Simulation summary

[r²SCAN+rVV10] CsCuTiSeS2 in P21: incompressibility = 22 GPa
[DFT (r2SCAN)] HfNTe in C2/m: incompressibility = 43 GPa
[DFT (r2SCAN)] ThPt12 in Immm: incompressibility = 158 GPa
[DFT (r2SCAN)] CaIrO3 in P21/c: incompressibility = 145 GPa; vs experiment: CaIrO3 (Cmcm): bulk modulus = 181 GPa (single crystal, single-crystal compression to 8 GPa)
[DFT (r2SCAN)] Cs2HfTa3O9F3 in P-43m: incompressibility = 101 GPa
[DFT (r2SCAN)] W2CoSn in I4/mmm: incompressibility = 151 GPa
[DFT (r2SCAN)] K8Tl3Nb2O6F9 in I4/mmm: incompressibility = 52 GPa
[DFT (r2SCAN)] Zr2Sn in P63/mmc: incompressibility = 113 GPa
[DFT (r2SCAN)] Ba4Ta2Se9 in C2/c: incompressibility = 35 GPa
[DFT (r2SCAN)] NiTi(PO4)2 in C2/m: incompressibility = 103 GPa
[DFT (r2SCAN)] BaScO2 in P4/nmm: incompressibility = 30 GPa
[r²SCAN+rVV10] portlandite Ca(OH)2: incompressibility = 43 GPa; vs experiment: bulk modulus = 37.8 GPa (powder, static compression)
[DFT-PBEsol] Ta2HgC in P-3m1: incompressibility = 192 GPa
[DFT (r2SCAN)] Ca2PbZrO6 in P21/c: incompressibility = 148 GPa
[r²SCAN+rVV10] Mo3P in I-42m: incompressibility = 276 GPa
[DFT (r2SCAN)] Mg6HgIn in P-6m2: incompressibility = 47 GPa
[DFT (r2SCAN)] MnN in P4/mmm: incompressibility = 187 GPa; vs experiment: MnN (I4/mmm): bulk modulus = 173 GPa (powder, X-ray diffraction in a diamond anvil cell)
[DFT (r2SCAN)] SrTbIr4 in R-3m: incompressibility = 179 GPa
[r²SCAN+U] Tl2WO6 in P321: incompressibility = 135 GPa
[DFT (r2SCAN)] SrN2 in I4/mmm: incompressibility = 75 GPa; vs experiment: bulk modulus = 78 GPa (298 K, synchrotron powder XRD in a diamond-anvil cell)
[r²SCAN+rVV10] K2TeSe3 in P213: incompressibility = 13 GPa
[DFT (r2SCAN)] La13Nd6O28 in P-3m1: incompressibility = 121 GPa
[DFT (r2SCAN)] Sr2Pa2O7 in P21: incompressibility = 80 GPa
[r²SCAN+rVV10] La3NTe3 in Pnma: incompressibility = 47 GPa
[DFT (r2SCAN)] Li3SeF in Pm-3m: incompressibility = 51 GPa
[DFT-PBEsol] defect pyrochlore TlNbO3: incompressibility = 134 GPa
[DFT (r2SCAN)] SrCu7Mn4Ge4PSe15 in P1: incompressibility = 56 GPa
[DFT (r2SCAN)] Na2Sr4(O2)5 in C2/c: incompressibility = 57 GPa
[DFT (r2SCAN)] Gd2Si2O7 in C2/m: incompressibility = 141 GPa
[DFT (r2SCAN)] CsRbLaPd5As2 in Cmcm: incompressibility = 36 GPa
[DFT (r2SCAN)] Tc33Ni9Pd22 in P-6m2: incompressibility = 254 GPa
[r²SCAN+rVV10] Mg3TeSe2 in Cc: incompressibility = 46 GPa